Simulation summary

Q: What does LDA give for Si5Ge3 (P-43m)?
A: The average volume per atom is 20.3 A^3/atom.

Task: estimate the PBE+D3(BJ) result for SnSeTe (P3m1) (-2.25% uniaxial strain parallel to [1-100]).
Answer: average volume per atom 27.0 A^3/atom

Task: estimate the PET-MAD-S 1.6 (machine-learned potential) result for GePb3C3Sn (Pm).
Answer: average volume per atom 21.3 A^3/atom

Q: What does WC give for CO2 (Fd-3m)?
A: The average volume per atom is 10.5 A^3/atom.
In experiments on CO2 (Pa-3), the volume is 14.82 Å³/atom (150 K, diffraction).

Q: What does MACE-MPA-0+D3(BJ) (machine-learned potential) give for In2PI (R3m)?
A: The average volume per atom is 33.0 A^3/atom.

Q: What does SevenNet-0 (machine-learned potential) give for TaNbSe5 (I4mm)?
A: The average volume per atom is 40.7 A^3/atom.

Q: What does PBE give for K2SnF6 (P-3m1)?
A: The average volume per atom is 16.6 A^3/atom.

Q: What does PBEsol give for AlGaP2 (Pmn21) (biaxially strained by +1.5% in the (001) plane)?
A: The average volume per atom is 20.6 A^3/atom.